First-principles data

## Zr2InC MAX phase in P63/mmc, pH: 7
a Pourbaix diagram (r2SCAN, with tabulated energies of ions and oxides) results
Pourbaix decomposition energy at pH 7 and 1.23 V: 6.78 eV atom⁻¹
atomic fraction lost to dissolution or gas evolution at pH 7 and 1.23 V (excluding O and H): 25 %
volume of O-bearing solid corrosion products normalized to the volume of material consumed (pH 7, 1.23 V): 1.8